DFT results

At the MS2 level, the Au-Ag-Pd-In compound AuAgPd6In4 (#156) shows a formation energy of -0.43 eV/atom.
According to r2SCAN, Al5N3PAs (Imm2) has a formation energy of -0.98 eV/atom.
According to PET-MAD-S 1.6 (machine-learned potential), the scandium palladium antimonide ScPd5Sb (#123) has a formation energy of -0.69 eV/atom.
At the r2SCAN level, the Ti-In compound Ti5In (#65) shows a formation energy of -0.11 eV/atom.
According to r2SCAN, Ba2ZnO2Cl2 (C2/m) has a formation energy of -2.56 eV/atom.
At the LDA level, the Sr-Ga compound Sr3Ga (#123) shows a formation energy of -0.24 eV/atom.
At the revTPSS level, the barium cadmium bismuth fluoride BaCdBiF (#129) (remark: doubtful: it includes the strain energy of another functional's geometry) shows a formation energy of -1.74 eV/atom.
At the PET-MAD-S 1.6 (machine-learned potential) level, Cu2ZnSnS4 (Ama2) shows a formation energy of -0.51 eV/atom. In the lab, Cu2ZnSnS4 (I-4) shows a formation enthalpy of -467.6 kJ/mol, or -0.6058 eV/atom.
At the PBEsol level, the Ag-Al compound Ag4Al3 (#107) shows a formation energy of -0.03 eV/atom.
At the N12 level, K2H4CoTe2O10 (P-1) shows a formation energy of -1.09 eV/atom.
At the optB86b-vdW level, Mo3WTi2C6 (P-3m1) (remark: doubtful: it includes the strain energy of another functional's geometry) shows a formation energy of -0.32 eV/atom.
According to revTPSS, Sn3TaS2Se6 (#156) (remark: doubtful: it includes the strain energy of another functional's geometry) has a formation energy of -0.51 eV/atom.